DFT results

C15 NbCr₂ by BEEF-vdW => volume per atom 14.0 Å³/atom; vs experimental value: volume 14.13 Å³/atom (diffraction)